DFT results

In the lab, unstrained SiC (α, wurtzite, P63mc) shows an electron mass of 0.6 m_e. At the GFN1-xTB (tight binding) level, 8H-carborundum (-0.8% uniaxial strain along [1-100]) (remark: doubtful) shows an average electron effective mass of 0.53 mₑ.
In experiments on BaAlBO3F2 (P-62c), the optical gap is 7.52 eV (UV absorption edge). According to PBE0@PBE, hexagonal BaAlBO$_{3}$F$_{2}$ [P-62c] has a computed min. direct gap of 9.160 eV.
At the GW (G₀W₀@PBEsol) level, Sc2O2S [P63/mmc] shows a computed min. direct gap of 4.174 eV.
At the MACE-MPA-0 (machine-learned potential) level, dolomite-type BaB$_{2}$SnO$_{6}$ shows a cell volume per atom of 13.4 Å3/atom.